Crystal  Space group  Case  Functional  Remark  Result  measured
Ni2B  I4/mcm  -  AM05  -  cell volume per atom 8.5 Å³ per atom  volume 8.82 Å³/atom (diffraction)
Au2Ag3  Immm  -  SCAN+rVV10  doubtful: it includes the strain energy of another functional's geometry  heat of formation -0.08 eV/atom  -
BaRhIrSn2  I-4m2  under biaxial strain of -1.2% in the (100) plane  r2SCAN meta-GGA  -  calculated bandgap energy 0.00 eV  -
La6TaO12  R-3  -  SevenNet-l3i5 (machine-learned potential)  -  heat of formation -3.32 eV/atom  -
PbSn2ZnTe4  P4mm  at 2 gigapascals  optB88-vdW  -  density of states N(E) averaged over approximately E_F ± 0.2 eV 0.178 states/eV per atom  -
Ba2LaCoO6  Fm-3m  under biaxial strain of +2% in the (001) plane  r2SCAN meta-GGA  -  magnetic moment per atom 0.20 μB/atom  -
Ga6PAs5  C2  +3% strain applied along the [100] axis  MVS  -  hole effective mass (harmonic mean over directions) 0.216 m0  -
YPo  Fm-3m  -  r2SCAN+SOC  -  density of states N(E) averaged over approximately E_F ± 0.2 eV 0.656 states/eV per atom; average band velocity magnitude at E_F 7.040 10⁵ m/s  -